DFT results

When FrLa3F10 (space group Fm-3m, #225) is calculated with r2SCAN, the mean atomic volume is 17 Å^3/atom. We ran r2SCAN on Cu3RuS4 (space group I-42m, #121) and found that its mean atomic volume is 18 Å^3/atom. We ran r2SCAN on Mn2PdAl3 (space group P4/mmm, #123) and found that its mean atomic volume is 14 Å^3/atom. When Sr2Fe(CN)2 (space group Ibam) is calculated with r2SCAN, the mean atomic volume is 14 Å^3/atom. When GdCo2SiP (space group I4mm, #107) is calculated with r2SCAN, the mean atomic volume is 14 Å^3/atom. We ran r2SCAN on FeRh2 (space group P-3m1, #164) and found that its mean atomic volume is 13 Å^3/atom. When CaRh3Sn2 (space group P6mm, #183) is calculated with r2SCAN, the mean atomic volume is 20 Å^3/atom. We ran r2SCAN on HfPt2Ag (space group I4/mmm) and found that its mean atomic volume is 17 Å^3/atom. When Y4NiAl (space group P21/m) is calculated with r2SCAN, the mean atomic volume is 26 Å^3/atom. We ran r2SCAN on NiCu5 (space group Amm2, #38) and found that its mean atomic volume is 11 Å^3/atom. When TmIn3 (space group Pm-3m) is calculated with r2SCAN, the mean atomic volume is 24 Å^3/atom. As measured, it has a volume of 22.10 Å³/atom (diffraction). When Ti3MoAl2 (space group P-3m1) is calculated with r2SCAN, the mean atomic volume is 16 Å^3/atom.